DFT results

| formula | symmetry | method | remark | enthalpy of formation [eV per atom] | measured |
|---|---|---|---|---|---|
| BaPdSn | P213 | BEEF-vdW | doubtful: it includes the strain energy of another functional's geometry | -0.7 | - |
| Zr3Pt | Pm-3n | r2SCAN-L | - | -0.5 | - |
| Pb₂CdHgSn₄Se₈ | P2/m, #10 | LAK | doubtful: it includes the strain energy of another functional's geometry | -0.4 | - |
| TaCoAl | P6̄2m, #189 | mBEEF | doubtful: it includes the strain energy of another functional's geometry | -0.4 | - |
| NiZr | I4/mmm, #139 | r²SCAN | - | -0.3 | NiZr (Cmcm): formation enthalpy = -101 kJ/mol (give or take 0.016, by direct synthesis calorimetry) |
| InGaTe3 | P21/c | r²SCAN | - | -0.4 | - |
| InGaAl₃As₅ | Cm, #8 | HSE | - | -0.5 | - |
| CuAgSiSSe2 | P21 | MS0 | doubtful: it includes the strain energy of another functional's geometry | -0.3 | - |